Calculated properties

At the r²SCAN level, Cu2HgIn2Se5 (space group Cm) shows a V/N of 25.5 A^3/atom.

At the PBEsol level, VAgCu2Te4 (space group P-42m) shows a V/N of 26.3 A^3/atom.

According to PET-OMAD-S (machine-learned potential), Al3PSb2 (space group I-4m2) (under biaxial strain of -1.5% in the (001) plane) has a V/N of 25.5 A^3/atom.

Experimentally, CoIn2 (Fddd) has a volume of 18.46 Å³/atom (diffraction). At the vdW-DF-cx level, CoIn2 (space group I4/mcm) shows a V/N of 18.2 A^3/atom.